According to DFT-r2SCAN, uranium monosilicide (USi) [#62] has a volume of 19 Å³ per atom. According to DFT-r2SCAN, Li2ScTa2N5 [C2/m] has a volume of 10 Å³ per atom. At the r2SCAN+rVV10 level, SrCeF6 [Amm2] shows a total magnetic moment per atom of 0.0 μB per atom. According to r2SCAN+U, cobalt manganese oxide (CoMnO₂) [#26] has a mass density of 4.80 g cm⁻³ and an energy relative to the most stable decomposition products of 19 meV/atom. According to r2SCAN+rVV10, potassium telluride (K₂Te₅) [#12] has a total magnetic moment per atom of 0.0 μB per atom. At the DFT-r2SCAN level, PbGeF₈ [#141] shows a volume of 13 Å³ per atom. According to DFT-r2SCAN, Co2NiBe2 [I4/mmm] has a mass density of 7.06 g cm⁻³, an energy relative to the most stable decomposition products of 30 meV/atom, an atomization energy per atom of 4.59 eV/atom and a total DOS at the Fermi energy of 0.41 per eV per atom. At the r2SCAN with spin-orbit coupling in second variation level, manganese carbodiimide (MnCN₂) [#166] shows a r2SCAN orbital moment on the atom with the largest magnetic moment of 0.000 μB. According to r2SCANh, BaSr3S4 [Pm-3m] has a calculated min. direct gap of 3.34 eV, a mass density of 3.76 g cm⁻³ and an energy relative to the most stable decomposition products of 29 meV/atom. According to DFT-PBE, titanium trichloride (TiCl₃) [#58] has a total magnetic moment per atom of 0.2 μB per atom. At the DFT-PBE level, Ni5Ga3 [Cmmm] shows an incompressibility of 165 GPa. According to r2SCAN+rVV10, BiGeTaO₆ [#149] has a total magnetic moment per atom of 0.0 μB per atom. According to DFT-PBE, sodium bismuth sulfide (NaBiS₂) [#166] (spin-paired calculation) has a calculated min. direct gap of 1.62 eV. Measurements on NaBiS2 (alloy, Fm-3m) find a band gap of 1.4 eV (nanostructure, optical absorption). At the DFT-r2SCAN level, Rh4Pt2Al7 [P-1] shows a total magnetic moment per atom of 0.0 μB per atom. According to DFT-r2SCAN, marinite LiFe(SO₄)₂ has a maximum atomic magnetic moment μ_max of 3.97 μB, a spontaneous magnetization of 0.00 T and an energy of the lowest non-ferromagnetic order relative to the ferromagnetic state of -25 meV per magnetic atom. Experiment gives it an ordered moment of 4.33 μB (for Fe, 1.85 K, neutron powder diffraction). According to DFT-r2SCAN, LiInSi2N4 [Pc] has a total magnetic moment per atom of 0.0 μB per atom. At the r2SCAN+rVV10 level, Li₂VO₃Cl [#11] shows a volume of 13 Å³ per atom. At the HSE06+D3 level, sodium trifluorostannate (NaSnF₃) [#161] shows a calculated min. direct gap of 5.05 eV, a mass density of 4.01 g cm⁻³ and an energy relative to the most stable decomposition products of 25 meV/atom. According to DFT-r2SCAN, ordered KMg₀.₅Cd₀.₅Br₃ [#12] has a mass density of 3.95 g cm⁻³, an energy relative to the most stable decomposition products of 15 meV/atom and an atomization energy per atom of 2.87 eV/atom. According to DFT-PBE, strontium neodymium nickel oxide (SrNdNiO₄) [#107] (remark: 4f moments left out) has a total magnetic moment per atom of 0.0 μB per atom. According to DFT (LDA), tetragonal zirconium dihydride (compare: elements) has a V0 (LDA) of 8.77 Å³ per atom and a LDA formation energy of -0.770 eV/atom. As measured, it has a volume of 9.25 Å³/atom (diffraction) and a formation enthalpy of -38.9 kcal/mol (298 K, oxygen combustion calorimetry). According to DFT-r2SCAN, Mo2C [P-3m1] has a mass density of 9.04 g cm⁻³, an energy relative to the most stable decomposition products of 66 meV/atom, an atomization energy per atom of 6.36 eV/atom and a total DOS at the Fermi energy of 0.45 per eV per atom. In the lab, it shows a density of 9.06 g/cm³ (Mo2C type, hexagonal, x-ray). In the lab, Mo2C (β, hexagonal, P63/mmc) shows a cohesive energy of 7.18 eV per atom (atomization energy from thermochemical data at 298 K). At the r2SCAN+rVV10 level, CsMn2AsPo [I4mm] shows a total magnetic moment per atom of 0.0 μB per atom. According to rev-vdW-DF2, potassium tin antimonide (KSnSb) [#186] has a volume of 36 Å³ per atom. As measured, it has a volume of 35.89 Å³/atom (diffraction). At the r2SCAN+U level, manganese(II) bromide (MnBr₂) [#2] shows a formation energy of -1.2 eV/atom. Experimentally, MnBr2 (hexagonal, P-3m1) has a formation enthalpy of -384.9 kJ/mol (298 K). At the DFT-HSE06 level, tungsten oxytrichloride (WOCl₃) [#71] shows a calculated min. direct gap of 1.16 eV. According to r2SCAN+U, NiMnTeO6 [P42nm] has a calculated min. direct gap of 0.92 eV. According to DFT-PBE, iron thallium arsenide (FeTlAs) [#123] has a formation energy of 0.0 eV/atom. According to DFT-r2SCAN, intermetallic WCr₆Pt [#200] has a maximum atomic magnetic moment μ_max of 2.35 μB, a spontaneous magnetization of 0.00 T, a magnitude of the spin polarisation P at the Fermi energy of 0.0 % and an energy of the lowest non-ferromagnetic order relative to the ferromagnetic state of -151 meV per magnetic atom. At the r2SCAN+U+rVV10 level, CoIBr [P3m1] shows a total magnetic moment per atom of 0.0 μB per atom. According to DFT-r2SCAN, GdHg3Tl2 [P6322] has a total magnetic moment per atom of 0.0 μB per atom. According to r2SCAN+U, sodium hexafluorocobaltate(III) (Na₃CoF₆) [#2] has a mass density of 3.17 g cm⁻³ and an energy relative to the most stable decomposition products of 14 meV/atom.